First-principles data

* La4VP2Se in P2/m: DFT-PBEsol (remark: not the ground state) lowest optical phonon at the zone centre (negative if imaginary) 56.85 cm⁻¹
* La4Pd5In in P4/mmm: DFT-PBEsol bulk modulus 84 GPa
* AgSbTe2 in Amm2: SOGGA calculated band gap 0.0 eV; vs measured: AgSbTe2 (alloy, Fm-3m): optical gap 0.38 eV (295 K, infrared diffuse reflectance onset)
* Zr3AlN in Cmcm, uniaxial [010] strain of +3%: r²SCAN-L density of states within about 0.2 eV of the Fermi level 0.604 states/eV per atom
* CaAgTeF in P4/nmm, uniaxial [001] strain of -0.5%: TASK mean electron effective mass 0.36 m_e
* ZrMo3Se6Te2 in P3m1: r²SCAN+rVV10 density of states within about 0.4 eV of the Fermi level 0.510 states/eV per atom
* Pt2In in P63/mmc, at 15 GPa: rev-vdW-DF2 calculated band gap 0.0 eV
* Cd2FeHgTe4 in Pmm2, +2.25% axial strain along [010] at fixed cross-section: DFT-PBEsol largest spin moment on one atom 3.105 μB, energy relative to the unstrained cell 3.354 meV/atom, uniaxial stress, positive in tension 1.472 GPa
* Cs2MnF5 in P4/mmm, biaxially strained by +1.5% in the (001) plane: DFT (LDA) (remark: not the ground state) largest spin moment on one atom 3.547 μB, magnetocrystalline anisotropy (positive for an easy axis) 0.173 meV/atom, magnetocrystalline anisotropy per volume (positive for an easy axis) 1.393 MJ/m³, orbital moment of the most magnetic element -0.024 μB, energy relative to the unstrained cell 0.843 meV/atom, mean in-plane stress, positive in tension 0.569 GPa
* FeB-type TiB, biaxially strained by +2.4% in the (010) plane: DFT-HSE06 volume 11 Å³/atom; vs measured: unstrained TiB (Pnma): volume 10.67 Å³/atom (diffraction)
* Ga4AlAs3Sb2 in Imm2: MS-PBEl hole mass (harmonic mean over directions) 0.080 m_e
* MoPSb in Cmc2_1, biaxially strained by -1.6% in the (100) plane: DFT-r2SCAN volume 18 Å³/atom
* W3GaC2 in P6_3/mmc, at a pressure of 4 GPa: DFT-PBEsol density of states within about 0.4 eV of the Fermi level 0.590 states/eV per atom
* theta-Al2O3, strained +3.38% in shear between [100] and [010]: DFT-r2SCAN (remark: doubtful: the differences between the cells may be largely numerical noise or rounding) mean electron effective mass 0.39 m_e
* Na5CuN2 in I4/mmm, at a pressure of 2 GPa: vdW-DF-C09 density of states within about 0.2 eV of the Fermi level 0.379 states/eV per atom
* Sr5PbSe6 in P-31m, constrained to the Sr5PbTe6 lattice: DFT-r2SCAN bulk modulus 17 GPa